Computed values

| compound | space group | system | method | remark | calculated energy band gap [eV] | measured |
|---|---|---|---|---|---|---|
| SbInO3 | Pnma, orthorhombic | - | HSE | - | 2.87 | - |
| AlAg5Zn2 | I4/mmm, tetragonal | - | GGA-PBEsol | - | 0.00 | - |
| In5Zn | Pmma, orthorhombic | - | HSE12s | - | 0.00 | - |
| SiP2O6F2 | P-3 | +1.5% biaxial strain in the (0001) plane, other dimensions held | HSE06+D3 | - | 8.41 | - |
| Ta4ReTe10 | Cm, monoclinic | -2% biaxial strain in the (001) plane | LDA | - | 0.00 | - |
| Co4PtAl5 | P4/mmm, tetragonal | +1.6% biaxial strain in the (001) plane | optB88-vdW | - | 0.00 | - |
| Zn3InAlTe6 | R3 | - | GW (G0W0@HSE06) | - | 2.35 | - |
| Hf2ZrGeO8 | Cmmm, orthorhombic | - | HSE | - | 4.17 | - |
| NaGaS2 | I-42d | - | LDA | - | 2.54 | - |
| PdGa2F8 | C2/m, monoclinic | - | SCAN0 | - | 3.97 | - |
| In4Al2P3Sb2As | R3, rhombohedral | -2.25% biaxial strain in the (10-10) plane, other dimensions held | r²SCAN | - | 0.31 | - |
| 2H-indium monoarsenide | - | - | r²SCAN0 | - | 1.47 | InAs (wurtzite, P63mc): band gap = 0.44 eV (nanostructure, 300 K, polarized photocurrent spectroscopy) |
| Ba2CdBr6 | P-31m | - | HSE | - | 4.32 | - |
| RuCu3Al3 | R3m | +2% uniaxial strain along [11-20], other dimensions held | HISS | - | 0.00 | - |
| CClN | I4mm, tetragonal | - | RS-DDH | - | 9.67 | - |
| BaAsF | Cmcm | - | vdW-DF3-opt2 | - | 0.00 | - |
| VWCN | P3m1, trigonal | -1.6% uniaxial strain along [1-100] | r²SCAN | - | 0.00 | - |
| Ba2PtCu | R3m, rhombohedral | -1.5% biaxial strain in the (0001) plane | HSE | - | 0.00 | - |
| palmierite-type Ba3Nb2O8 | - | at 1.5 GPa | MS1 | - | 5.30 | - |
| C5H13Cl3N2Zn | P21, monoclinic | - | DD-r²SCANH | - | 8.70 | - |
| Cu2ZnSiS2Se2 | Fmm2 | - | MS2 | - | 1.07 | - |
| Co2CrGaO6 | R3, rhombohedral | - | PBEsol+SOC | - | 0.30 | - |
| LaAlF6 | Fm-3m, cubic | -1% uniaxial strain along [110] | LDA | - | 6.49 | - |
| ordered Sr2Al2.5Ga0.5 | Amm2, orthorhombic | - | HSE | - | 0.00 | - |
| Sc4RhCo3 | P4/mmm, tetragonal | - | TASK | - | 0.00 | - |
| Mg2VTaN4 | P2/m, monoclinic | - | HSE | - | 0.00 | - |
| Nb4Ru4CN3 | I4mm | - | HSE | - | 0.00 | - |
| AgCu5 | R32, rhombohedral | - | HSE | - | 0.00 | - |
| YLuH2O2S2 | Pm, monoclinic | - | r²SCAN0 | - | 4.73 | - |
| C12H8Br2AgN4 | P-1, triclinic | - | MS-B86bl | doubtful: a missing or small moment may come from starting with too little spin, or none | 0.00 | - |
| Sc2GaAlN4 | I-4, tetragonal | +3% uniaxial strain along [110] | GGA-PBEsol | - | 2.74 | - |
| KAgO2 | Pmmm, orthorhombic | -3% biaxial strain in the (001) plane | AM05 | - | 0.54 | - |